Computed values

We ran HSE on Cu₂PbGeS₄ [I-4] and found that its calculated band gap is 1.41 eV. In experiments on Cu2PbGeS4 (P31), the band gap is 1.55 eV (powder, diffuse reflectance).
We ran GGA-PBE on CsNbO₃ [P4mm] and found that its formation energy is -2.48 eV per atom.
We ran GGA-PBE on B2 RbI (external pressure of 1 GPa) and found that its density is 4.200 g/cm³, its mean distance to the nearest neighbour is 3.792 Å and its shortest distance from Rb to another atom is 3.792 Å. In experiments on RbI (NaCl type, Fm-3m) at ambient pressure, the density is 3.55 g/cm³.
We ran PET-OMat-S (machine-learned potential) on CaMgRb₂F₆ [Fm-3m] and found that its volume is 16.0 Å³ per atom.
We ran HSE on SrSnHf2O6 [P4/mmm] (at 2 GPa) and found that its calculated smallest direct gap is 4.127 eV.
When SnSeS [P-3m1] is calculated with PBE+D3(BJ), the elastic constant C33 is 29.97 GPa, the elastic constant C44 is 11.12 GPa and the Poisson's ratio (Hill average) is 0.245.
We ran GGA-PBE on GeSiO₄ [I-4] (remark: doubtful) and found that its hole mass (harmonic mean over directions) is 5.337 m_e.
We ran AM05 on Mg₃Cd₃S₄Se₂ [Cm] (+3.38% shear, axes [010] and [001]) (remark: doubtful) and found that its electron effective mass is 0.26 electron masses.
We ran HSE06@PBE on Ge2SbS2I3 [Cmcm] and found that its calculated smallest direct gap is 1.371 eV.
We ran rev-vdW-DF2 on AlGaN₂ [Pmma] and found that its volume is 15.5 Å³ per atom.
When AuTlSe₂ [I-4m2] (+0.5% equibiaxial strain in (001)) is calculated with r²SCAN, the volume is 26.0 Å³ per atom.
When Na₂PbO₂ [C2/c] is calculated with GGA-PBE, the electron effective mass is 0.82 electron masses.
When ZrTaMn [Imma] (-3% equibiaxial strain in (010)) is calculated with PET-OMAD-S (machine-learned potential), the volume is 16.1 Å³ per atom.
We ran AM05 on ScNbC₂ [R-3m] (+0.5% equibiaxial strain in (0001)) and found that its density of states at the Fermi level is 0.164 states/eV per atom and its mean Fermi velocity is 5.314 10⁵ m/s.
We ran GLLB-SC on a two-dimensional crystal of Cu₂WS₂Se₂ (isotropic in-plane strain of +1.6%) and found that its electron effective mass is 1.13 electron masses.
We ran HSE on Ba₂TiSnO₆ [P4/mmm] and found that its calculated smallest direct gap is 4.477 eV.